Computed values

Compound & Symmetry & Method & Volume at 300 K with vibrations by r2SCAN [Å³ per atom] & experiment \\
\hline
CuMgScS3 & R3m & r2SCAN+rVV10, at 300 K with vibrations & 18.27 & - \\
B1 lithium fluoride & - & r2SCAN+rVV10, at 300 K with vibrations & 8.17 & volume 8.17 Å³/atom (diffraction) \\
lutetium pyrosilicate & C2/m & r2SCAN, at 300 K with vibrations & 12.62 & volume 12.51 Å³/atom (293 K, diffraction) \\
Cs2ZnPdF6 & Fm-3m & r2SCAN+rVV10, at 300 K with vibrations & 15.88 & - \\
bismuth triborate & C2 & r2SCAN+rVV10, at 300 K with vibrations & 10.99 & volume 11.13 Å³/atom (diffraction) \\
Dy4Ir7Sn6 & Im-3m & r2SCAN, at 300 K with vibrations & 19.64 & - \\
B2O3 & Cc & r2SCAN, at 300 K with vibrations & 12.11 & B2O3 (P3121): volume 9.05 Å³/atom (diffraction) \\
ZnNi2F6 & P42/mnm & r2SCAN, at 300 K with vibrations & 11.33 & - \\
KOH·2H2O & P4mm & r2SCAN+rVV10, at 300 K with vibrations & 9.10 & - \\
Sr4Zn2Sn3N8 & P-3m1 & r2SCAN+rVV10, at 300 K with vibrations & 14.17 & - \\
PbFCl-type lanthanum fluoride selenide & P4/nmm & r2SCAN, at 300 K with vibrations & 20.94 & - \\
La2ZnO2Cl4 & P-4m2 & r2SCAN+rVV10, at 300 K with vibrations & 21.00 & - \\